TiSnS3Se (Pm, monoclinic) (at a pressure of 2 GPa) was studied in HSEsol, where its density of states within about 0.2 eV of the Fermi level equals 0.122 states/eV per atom. ZnO (F-43m) was studied in PET-OMAD-S (machine-learned potential) (remark: without LO-TO splitting), where its highest zone-center phonon equals 380 cm⁻¹. Experiment gives ZnO (P63mc) a highest zone-centre phonon of 552 cm⁻¹ (the silent B1 mode, at 10 K, by inelastic neutron scattering, on a single crystal). Ta2Ru2CN (Pm, monoclinic) was studied in r²SCAN, where its volume equals 12.6 Å³ per atom. Within r2SCANh, Mg3BN3 (P63/mmc, hexagonal) (+0.75% (0001) biaxial strain) is found to have a volume of 12.4 Å³ per atom. Measurements on unstrained Mg3BN3 (P63/mmc) find a volume of 12.46 Å³/atom (diffraction). TiNiAg (I4mm) was studied in HSE06, where its lowest optical phonon at the zone centre (negative if imaginary) equals 156.8 cm⁻¹. Mg6SeS5 (P-62m, hexagonal) was studied in PBEsol, where its longitudinal speed of sound in a polycrystal equals 6.691 km/s, its transverse speed of sound in a polycrystal equals 3.835 km/s and its elastic Debye temperature equals 484.4 K. Within SCAN+rVV10, Hg2GePbBi4 (I-4, tetragonal) is found to have a calculated band gap of 0.00 eV. Within HSE06, the La-Y-Al compound La3YAl8 (P3m1, trigonal) (remark: doubtful: it includes the strain energy of another functional's geometry) is found to have a formation energy of -0.55 eV per atom. Within r²SCAN, the cesium zinc gallium fluoride CsZnGaF6 (P312, trigonal) (remark: without LO-TO splitting) is found to have a highest zone-center phonon of 519 cm⁻¹. RhAsS (P213, cubic) was studied in PBEsol (remark: without LO-TO splitting), where its highest zone-center phonon equals 380 cm⁻¹. Within PBEsol+D3, Al2BAs3 (P3m1, trigonal) (+3% (0001) biaxial strain) is found to have an energy relative to the unstrained cell of 17.61 meV/atom and a mean in-plane stress, positive in tension of 4.656 GPa. Within MACE-MPA-0 (machine-learned potential), PtNiCu6 (P4/mmm) is found to have a bulk modulus of 151 GPa. Within PET-OMat-S (machine-learned potential), the Ru-Cu-Al compound Ru2CuAl (I4/mmm, tetragonal) (using the Pt2CuAl cell parameters) is found to have a lowest optical phonon at the zone centre (negative if imaginary) of 94.22 cm⁻¹. the Sr-Zr-Pd compound SrZrPd2 (P4/mmm, tetragonal) (-1.5% (001) biaxial strain) was studied in PBEsol+DMFT, where its calculated band gap equals 0.00 eV. HfZrMoAu (F-43m) was studied in HSE06, where its volume equals 18.8 Å³ per atom. Within PET-OMAD-S (machine-learned potential), the V-Cr compound V3Cr (Fm-3m, cubic) is found to have a lowest optical phonon at the zone centre (negative if imaginary) of 195.8 cm⁻¹.